DFT results

HSE06 hybrid DFT gives LiAu (P4/nmm) (4 + 4 superlattice) a mean density of states in a window of roughly ±0.4 eV centred on E_F of 0.275 states/eV per atom. r2SCAN meta-GGA gives IrRu2W (P4/mmm) a mean density of states in a window of roughly ±0.2 eV centred on E_F of 0.659 states/eV per atom, a mean Fermi velocity ⟨v_F⟩ of 5.053 10⁵ m/s, a polarization-averaged intraband plasma energy of 6.239 eV, an intraband plasma energy for polarisation parallel to the basal plane of 6.284 eV, an ω_p ∥ c of 6.150 eV and a mean ρ_0 × λ over crystal directions of 7.653 10⁻¹⁶ Ω m². DFT (PBEsol) predicts that ordered K2Se0.5Te0.5 (R-3m) has an ε(0) of 6. DFT (PBEsol) predicts that Ag2NaPd3O6 (P2/m) has a formation energy from the elements of -0.5 eV atom⁻¹. HSE06 hybrid DFT gives In2LaRbCl6 (R3) a calculated band-gap energy of 4.5 eV. r2SCAN meta-GGA gives Na2ThP2 (P-3m1) a CBM effective mass of 0.66 mₑ. HSE12s predicts that MoZnN2 (P63/mmc) (+0.75% (10-10) biaxial strain) has a calculated band-gap energy of 0.8 eV. DFT (PBEsol) gives ordered Cd0.5Hg0.25Zn0.25Te (P3m1) ([0001], [11-20] shear strain component = +6.75%) (remark: without LO-TO splitting) a maximum zone-center phonon frequency (no LO-TO splitting) of 177 1/cm. DFT (PBEsol) predicts that SnLa4S3 (I4/mmm) has a stiffness matrix element C33 of 191.5 GPa, a stiffness matrix element C44 of 22.81 GPa, a largest normal-mode wavenumber at the simulation cell's Brillouin-zone center of 272.6 1/cm, a ν_H of 0.274, a longitudinal wave velocity of the polycrystalline aggregate of 4.599 km s⁻¹ and a polycrystalline transverse sound velocity of 2.564 km s⁻¹. r2SCAN meta-GGA gives Al3PtZr2 (P3m1) a formation energy from the elements of -0.3 eV atom⁻¹. rVV10 predicts that I (P2/c) (+1% (001) biaxial strain) (remark: without LO-TO splitting) has a maximum zone-center phonon frequency (no LO-TO splitting) of 140 1/cm. Measurements on unstrained I (Cmce) find a highest zone-centre phonon of 189.7 cm⁻¹ (Raman spectroscopy). PET-OMAD-S (machine-learned potential) predicts that AgCu3LuMg (R3m) (at the lattice parameters of MgScCu3Ag) has a min. optical phonon freq. at Γ (imag. as negative) of 85.33 1/cm. PET-OMat-S (machine-learned potential) predicts that In3Zn3La3EuCa2 (Imm2) has a polycrystalline transverse sound velocity of 1.849 km s⁻¹ and an elastic-constant Debye temperature T_D of 200.5 K. DFT (PBEsol) predicts that CuPt-type In0.5Al0.5P has a min. optical phonon freq. at Γ (imag. as negative) of 75.22 1/cm, an orientation-averaged phonon thermal conductivity at 300 K of 35.41 W/m·K, an in-plane (⊥ c) lattice thermal conductivity at 300 K of 39.88 W/m·K, a lattice thermal conductivity κ_L along c at 300 K of 26.48 W/m·K and an isotopically pure lattice thermal conductivity κ_pure at 300 K, averaged over x, y and z of 35.54 W/m·K. r2SCAN+D3(BJ) gives InAu2CaS4 (I-42m) a formation energy from the elements of -0.8 eV atom⁻¹. SCAN predicts that GaTaHf (P4/nmm) (remark: doubtful) has a mean density of states in a window of roughly ±0.4 eV centred on E_F of 0.674 states/eV per atom. MACE-MPA-0 (machine-learned potential) gives ordered Cu2Si0.5Ge0.5S2Te (Cm) a polycrystalline transverse sound velocity of 2.196 km s⁻¹ and an elastic-constant Debye temperature T_D of 264.7 K. DFT (PBEsol) predicts that ordered Ba0.5Ca0.5Mg2SbBi (Cm) (remark: doubtful) has a mean electronic dielectric constant ε_∞ of 11.98 and a n_∞ (orientational average) of 3.462. HSE06 hybrid DFT predicts that Al3CuNbTa (R3m) has a calculated band-gap energy of 0.0 eV. TPSS gives AlHfTi6 (P-6m2) a formation energy from the elements of -0.1 eV atom⁻¹. HSE06 hybrid DFT predicts that V2Zr4C3 (P31m) (at the lattice parameters of Nb4V2C3) has a calculated band-gap energy of 0.0 eV. DD-RSH-CAM+SOC gives ordered Zr0.25Ti0.25Hf0.5O2 (Immm) a calculated band-gap energy of 5.5 eV. QSGW predicts that VHfF6 (Fm-3m) has a calculated band-gap energy of 6.9 eV. PBEsol+D3(BJ) predicts that HgCsBrICl (P21/m) (remark: doubtful: it includes the strain energy of another functional's geometry) has a mixing energy relative to CsHgBrI2 and CsHgBrCl2 in the P21/m structure of -5.289 meV per atom.